DFT results

## Nb2Pt [I4/mcm]
r²SCAN results
length of lattice vector a: 6.389 Å
cell parameter along the c axis: 5.205 Å
mass per unit volume: 11.91 g/cm3
average nearest-neighbour interatomic distance: 2.701 Å

## PdSiS [Pca2_1]
PET-MAD-S 1.6 (machine-learned potential) results
bulk modulus: 120 GPa

## Ti2Ga [Cmcm], +1.5% [001]/[100] shear strain
DFT-LDA results
remark: doubtful: the average over energy may be far from the value at the Fermi level itself, and can even change the other way
average DOS within approximately ±0.2 eV of the Fermi level: 1.045 states/eV per atom

## Sc2CI2 [P-3m1], -1.5% isotropic strain within the (0001) plane
vdW-DF3-opt1 results
ΔE vs. the undeformed cell: 5.394 meV atom⁻¹
average of the two in-plane principal stresses (tension taken as positive): -2.615 GPa

## GeSe2 [I-42d], at 6 GPa
DFT-LDA results
conduction-band effective mass: 0.30 m_0

## VS2 [R3m], external pressure of 0.5 GPa
r2SCAN+D3(BJ) results
average DOS within approximately ±0.2 eV of the Fermi level: 0.250 states/eV per atom
Fermi velocity averaged over the Fermi surface: 1.506 10⁵ m/s
spin polarisation near the Fermi level: -71.17 %
maximum site-projected spin moment: 1.000 Bohr magnetons

## Pd5Bi [Cmme]
HSE results
average DOS within approximately ±0.4 eV of the Fermi level: 0.424 states/eV per atom

## NiMoF6 [R-3]
MACE-MPA-0 (machine-learned potential) results
Hill-averaged shear modulus G_H: 24.79 GPa
modulus of elasticity (Hill average): 56.11 GPa
elastic constant C11: 52.03 GPa
elastic constant C12: -5.96 GPa
elastic constant C13: 20.20 GPa
elastic constant C33: 78.00 GPa

## KZn4P3 [R-3m]
HSE results
calculated band gap: 1.11 eV

## AgGaTe2 [F-43m]
r²SCAN results
relative energy E_rel (reference: P-4m2 ordering): 79.51 meV atom⁻¹

## Hf3PtS8 [P-3m1]
rev-vdW-DF2 results
formation energy per atom: -1.42 eV per atom

## Ga2AlN2As [Imm2]
MACE-MPA-0 (machine-learned potential) results
remark: doubtful: it relaxed to a cell whose proportions differ from the given one's by over 8%
mean atomic volume: 14.7 Å³ per atom

## Ca2Pd2Ag [C2/c]
r²SCAN results
calculated band gap: 0.00 eV

## Cs2SiS3 [C2/m]
BLYP results
remark: doubtful: it includes the strain energy of another functional's geometry
formation energy per atom: -1.18 eV per atom

## Ni2CuGa [P4/mmm], same cell size and shape as Ni2CuSn
r²SCAN results
bulk modulus: 90 GPa

## MoGe2 [P6_222], +0.75% isotropic strain within the (0001) plane
r²SCAN results
mean atomic volume: 15.2 Å³ per atom
experiment: unstrained MoGe2 (Pnma): volume 15.65 Å³/atom (diffraction)

## AgCuBrI [P3m1]
GGA-PBEsol results
remark: without LO-TO splitting
ω_max(Γ): 161 1/cm

## In4SiO8 [C2/m]
r²SCAN results
conduction-band effective mass: 0.25 m_0

## stannite Cu2ZnSiTe4 [I-42m], +1.5% uniaxial strain along [110]
GGA-PBEsol results
mean atomic volume: 26.3 Å³ per atom

## AgYF4 [P4/mmm]
PET-MAD-S 1.6+D3(BJ) (machine-learned potential) results
formation energy per atom: -3.37 eV per atom

## PbCaZnS3 [Cmcm]
PET-MAD-S 1.6 (machine-learned potential) results
formation energy per atom: -1.30 eV per atom

## B2 TiRu
HSE results
average DOS within approximately ±0.2 eV of the Fermi level: 0.151 states/eV per atom
Fermi velocity averaged over the Fermi surface: 8.570 10⁵ m/s

## HfPt2Se5Te [P3m1], -1.5% biaxial strain in the (0001) plane
rVV10 results
mean atomic volume: 23.8 Å³ per atom

## SiO2 [P2_1/c]
r²SCAN results
conduction-band effective mass: 0.57 m_0
experiment: SiO2 (amorphous): electron mass 0.5 m_e (film, tunnelling effective mass, thermally grown thin oxide, Fowler-Nordheim tunnelling)